Task: estimate the EAM (force field) result for AlCu2Ni (Cmmm) (remark: doubtful: it relaxed to a cell whose proportions differ from the given one's by over 8%).
Answer: volume per atom 12.8 Å^3/atom

Task: estimate the EAM (force field) result for TaMoCo4Ni2 (Amm2) (+0.8% biaxial strain in the (010) plane).
Answer: volume per atom 12.2 Å^3/atom

Task: estimate the DFT-PBEsol result for WMo3 (P2/m) (-0.75% biaxial strain in the (001) plane).
Answer: volume per atom 15.3 Å^3/atom

Task: estimate the DFT-PBEsol result for MnAuKS2 (I-4m2) (remark: not the ground state).
Answer: volume per atom 21.6 Å^3/atom

Q: What does DFT-PBE give for wurtzite gallium(III) antimonide (P6_3mc)?
A: The volume per atom is 30.0 Å^3/atom.

Q: What does DFT-PBE give for ZrSi5C3Ge3 (P3m1)?
A: The volume per atom is 15.2 Å^3/atom.

Task: estimate the PET-OMat-S (machine-learned potential) result for ordered In0.375Al0.625N (Cm).
Answer: volume per atom 12.5 Å^3/atom

When ZrNBr (Pmmn) is measured, the volume is 21.37 Å³/atom (diffraction).
Task: estimate the DFT (LDA) result for ZrNBr (zirconium nitride bromide) (Pmmn).
Answer: volume per atom 20.5 Å^3/atom